First-principles data

Magnéli phase V₄O₇ by harmonic phonons in HSE06 (with PBEsol+U's Born charges) => ω_max(Γ) (HSE06, no LO-TO splitting) 813 1/cm, largest imaginary phonon frequency (HSE06, given as negative, 0 if none) -585 1/cm, lowest HSE06 optical phonon frequency at Γ (negative if imaginary) -546 1/cm, minimum phonon frequency over cell-doubling q-points from HSE06 (negative values denote imaginary frequencies) -585 1/cm, highest phonon wavenumber from the HSE06 hybrid functional 845 1/cm
La₂W₂N₅H [Amm2, No. 38] by harmonic phonons in HSE06 (as a correction to r²SCAN's) => ω_max(Γ) (HSE06, no LO-TO splitting) 1395 1/cm, largest imaginary phonon frequency (HSE06, given as negative, 0 if none) -71 1/cm, lowest HSE06 optical phonon frequency at Γ (negative if imaginary) 85 1/cm, minimum phonon frequency over cell-doubling q-points from HSE06 (negative values denote imaginary frequencies) -71 1/cm, highest phonon wavenumber from the HSE06 hybrid functional 1425 1/cm
Zn₂SnO₄ [R3̄, No. 148] by harmonic phonons in HSE06 (as a correction to r²SCAN's) => ω_max(Γ) (HSE06, no LO-TO splitting) 719 1/cm, largest imaginary phonon frequency (HSE06, given as negative, 0 if none) -19 1/cm, lowest HSE06 optical phonon frequency at Γ (negative if imaginary) -19 1/cm, minimum phonon frequency over cell-doubling q-points from HSE06 (negative values denote imaginary frequencies) -13 1/cm, highest phonon wavenumber from the HSE06 hybrid functional 739 1/cm; vs observed: Zn2SnO4 (inverse spinel, Fd-3m): highest zone-centre phonon = 667 cm⁻¹ (ceramic, 300 K, Raman spectroscopy)